| formula | space group | case | functional | result | observed |
|---|---|---|---|---|---|
| bcc indium | - | (110) surface, 5.4 Å film | PBEsol+SOC | density of states within about 0.2 eV of the Fermi level 0.657 states/eV per atom | - |
| trigonal ordered PtSe1.5Te0.5 | P3m1 | Se-site I (site 2 of 3), 16.7% I | r²SCAN+D3(BJ) | lattice constant a 3.854 Å; lattice constant c 10.53 Å | - |
| NaCl-type lutetium bismuthide | - | (001) surface, 15.3 Å film | PBEsol | work function 4.07 eV | - |
| tetragonal MnNaAs | P4/nmm | - | LDA+U | largest spin moment on one atom 4.251 μB | ordered moment = 4.01 μB (powder, for Mn, 14 K, neutron diffraction) |
| trigonal ordered Ga0.5Al0.5P | P3m1 | (11-20) surface, 7.7 Å film | LDA | ionization energy 5.69 eV | - |
| monoclinic W6Ta | C2/m | - | EAM (force field) | bulk modulus 288 GPa | - |
| tetragonal Al2Cu3Ni3 | P-4m2 | neutral Cu vacancy defect (next to 4 Al, 2 Cu and 6 Ni), 32-atom cell | r2SCAN | density of states within about 0.4 eV of the Fermi level 0.365 states/eV per atom | - |
| Ti2CrN3 | P-3m1 | (10-10) surface, 7.7 Å film | PBEsol | mean distance to the nearest neighbour 1.924 Å; distance between the film's outermost nuclei 6.675 Å; shortest distance between two atoms 1.766 Å | - |